Benchmark for Gd2Pt2O7 (Fd-3m)

Lattice constant a: calculated: PBE+U 10.37 Å | measured: 10.263 Å (300 K, powder XRD)